{"compound": "YSbSe3", "space_group": "P21/m", "system": "Te on Sb's site", "method": "HSE06", "transition level above valence band (+1/-1) [eV]": 0.69, "transition level below conduction band (+1/-1) [eV]": 0.65}
{"compound": "monoclinic La2 O6 Rh1 Sc1(0 0 1)", "space_group": "P2_1/c, #14", "system": "outermost layer a half-occupied layer of La2O2, subsurface 2 O", "method": "r2SCAN", "calculated gap at face [eV]": 0.77}
{"compound": "CaZrV2O8", "space_group": "I-4m2", "system": "La on Ca's site, in the growth that favours it most", "method": "r2SCAN with HSE06 band edges", "remark": "further charges may be stable", "formation energy with Fermi level in mid gap [eV]": -0.33}
{"compound": "hexagonal digallium trisulfide", "method": "r2SCAN with HSE06 band edges", "p type limit above valence band [eV]": 0.28, "n type limit below conduction band [eV]": 0.20}
{"compound": "trigonal Bi2 S6 Sr5 Te2", "space_group": "P-3m1, #164", "method": "r2SCAN+rVV10", "exfoliation energy [meV/Å²]": 18.0, "exfoliation energy [meV/atom]": 19, "layer ionisation energy [eV]": 5.91}
{"compound": "tetragonal Ga4 Ge1 Sb2 Te1", "space_group": "I-42m, #121", "system": "substitutional Cr impurity at the Ga site", "method": "r2SCAN+rVV10 with HSE06 band edges", "unpaired electrons (charge 0)": 3, "unpaired electrons (charge -1)": 4}
{"compound": "orthorhombic BiTaO4 (bismuth orthotantalate)", "space_group": "Pnc2, #30", "system": "(1 0 0) surface plane, outermost layer a half-occupied layer of Bi, subsurface O, from the bulk band edges", "method": "HSE06", "ionization energy [eV]": 5.67}
{"compound": "orthorhombic Au4 Ce1 Si2(1 1 0)", "space_group": "Cmmm, #65", "system": "outermost layer Au, subsurface Si", "method": "r2SCAN", "work function [eV]": 4.86}
{"compound": "monoclinic S5 Sc6 Si1(1 3 1)", "space_group": "C2/m, #12", "system": "outermost layer S5 Sc6 Si1, subsurface S5 Sc6 Si1", "method": "r2SCAN", "outer atoms move out from slab middle (S) [Å]": 0.08, "outer atoms move out from slab middle (Si) [Å]": 0.25}
{"compound": "4H-germanium", "system": "substitutional In, site 4f at 1/3 2/3 0.16, in the growth that favours it most", "method": "r2SCAN with HSE06 band edges", "formation energy with Fermi level at valence band top (charge 0) [eV]": 0.67, "formation energy with Fermi level at valence band top (charge -1) [eV]": 0.69}
{"compound": "monoclinic Ca2 O8 Rh3(3 1 -1)", "space_group": "C2/m, #12", "system": "outermost layer 2 O, subsurface Rh", "method": "r2SCAN", "filled surface states above valence top [eV]": 0.11, "tensile surface stress averaged over directions [N/m]": 1.0}
{"compound": "monoclinic Bi1 Sb3 Te6", "space_group": "Cm, #8", "system": "native Bi interstitial, in the growth that favours it most", "method": "r2SCAN+rVV10 with HSE06 band edges", "remark": "further charges may be stable", "formation energy with Fermi level in mid gap [eV]": 1.93}
{"compound": "D019 Fe3Ge", "method": "r2SCAN", "site moments (Fe) [μB]": 2.67, "site moments (Ge) [μB]": -0.13, "experimental value": "ordered moment 2 μB (hexagonal kagome, Mn3Sn type, for Fe)"}
{"compound": "stannite Cu2HgSiTe4", "system": "substitutional Li impurity at the Hg site", "method": "r2SCAN+rVV10 with HSE06 band edges", "transition level above valence band (0/-1) [eV]": 0.02, "transition level below conduction band (0/-1) [eV]": 0.82}
{"compound": "tetragonal Cd5 S4 Te1(1110)", "space_group": "I-4m2, #119", "system": "outermost layer Cd5 S4 Te1, subsurface Cd5 S4 Te1, from the bulk band edges", "method": "HSE06", "ionization energy [eV]": 5.91}
{"compound": "β-Ga2O3", "space_group": "C2/m", "system": "Zr on Ga's site next to interstitial O", "method": "HSE06", "transition level above valence band (+2/+1) [eV]": 0.86, "transition level below conduction band (+2/+1) [eV]": 3.32, "transition level above valence band (+1/-1) [eV]": 2.43, "transition level below conduction band (+1/-1) [eV]": 1.76}
{"compound": "α-V2O5", "space_group": "Pmmn", "system": "interstitial H", "method": "r2SCAN+rVV10 with HSE06 band edges", "unpaired electrons (charge +1)": 0.00, "unpaired electrons (charge 0)": 1}
{"compound": "CsCl-type ZrPd(1 1 0)", "system": "outermost layer ZrPd, subsurface ZrPd", "method": "r2SCAN", "tensile surface stress averaged over directions [N/m]": 3.4}
{"compound": "cubic NiSi2 (nickel disilicide)", "space_group": "Fm-3m, #225", "system": "dilute solid solution of niobium", "method": "r2SCAN", "remark": "it replaces Si", "heat of solution at saturation [eV]": 1.87, "change of volume [Å³ per solute atom]": 7.7, "strongest binding with a neighbouring vacancy [eV]": -0.37}
{"compound": "hafnon (hafnium(IV) silicate)", "system": "complex formed by the H interstitial and a substitutional P impurity at the Si site", "method": "r2SCAN", "remark": "some electrons of P_Si–H_i(-4) may be the host's own", "metastable transition level above valence band (-3/-4) [eV]": 5.24}
{"compound": "rhombohedral Li4 Nb1 O12 Ta3", "space_group": "R3, #146", "method": "r2SCAN with HSE06 band edges", "remark": "only lower bounds", "p type limit above valence band [eV]": 2.18, "n type limit below conduction band [eV]": 0.64}
{"compound": "orthorhombic P2 Sr2 Zn1", "space_group": "Ibam, #72", "system": "substitutional C impurity at the P site", "method": "r2SCAN+rVV10 with HSE06 band edges", "unpaired electrons (charge +2)": 1, "unpaired electrons (charge 0)": 1, "unpaired electrons (charge -1)": 0.00}
{"compound": "orthorhombic Ca1 O11 Ti5(1 1 0)", "space_group": "Pnma, #62", "system": "outermost layer O, subsurface a half-occupied layer of Ti, 3 O, Ti, O, CaO2, Ti, a half-occupied layer of Ti, O, 2 O, Ti and O, from the bulk band edges", "method": "r2SCAN", "ionization energy [eV]": 7.13}
{"compound": "wurtzite gallium mononitride", "system": "complex formed by a substitutional S impurity at the N site and a substitutional Fe impurity at the Ga site", "method": "HSE06", "binding energy (positive if they attract) (Fe_Ga(0) + S_N(+1) → Fe_Ga–S_N(+1)) [eV]": 0.10, "binding energy (positive if they attract) (Fe_Ga(-1) + S_N(+1) → Fe_Ga–S_N(0)) [eV]": 0.97}
{"compound": "orthorhombic Cu2 Hg1 Se4 Si1", "space_group": "Pmn2_1, #31", "system": "Hg vacancy, in the growth that favours it most", "method": "r2SCAN with HSE06 band edges", "remark": "further charges may be stable", "formation energy with Fermi level in mid gap [eV]": 0.91}
{"compound": "Gd3CdAlS7", "space_group": "P63", "system": "(10-10) surface, ending in half a plane of Cd over S", "method": "r2SCAN", "moment within spheres of topmost atoms (Gd) [μB]": 6.96}
{"compound": "β-trisilicon tetranitride", "system": "complex formed by a Si vacancy and a substitutional C impurity at the Si site", "method": "HSE06", "remark": "the host may rearrange around C_Si–v_Si(-1); C_Si–v_Si can rearrange into a lower defect", "net spin moment (charge -1) [μB]": 1}
{"compound": "hexagonal Cu2 La1 Mg1(10-10)", "space_group": "P6_3/mmc, #194", "system": "outermost layer a half-occupied layer of Mg, subsurface LaCu2", "method": "r2SCAN", "outer atoms move out from slab middle (Mg) [Å]": -0.07}
{"compound": "tetragonal Ba3 F8 Sr1(1 1 0)", "space_group": "I4/mmm, #139", "system": "outermost layer BaSrF4, subsurface Ba2F4, from the bulk band edges", "method": "HSE06", "electron affinity [eV]": -0.30}
{"compound": "monoclinic C3H3AgN2O3S", "space_group": "P2_1/c, #14", "method": "r2SCAN+rVV10", "layer spacing in the crystal [Å]": 3.18, "shortest contact between layers [Å]": 2.02}
{"compound": "orthorhombic Ba5 Mo1 O15 Ti4(1 1 0)", "space_group": "Cmmm, #65", "system": "outermost layer TiO2, subsurface BaO, TiO2, BaO, TiO2, BaO and MoO2", "method": "r2SCAN", "work function [eV]": 3.29}
{"compound": "CdSnSbP", "space_group": "Cc", "method": "r2SCAN+rVV10 with HSE06 band edges", "p type limit above valence band [eV]": -0.09, "n type limit below conduction band [eV]": -0.29}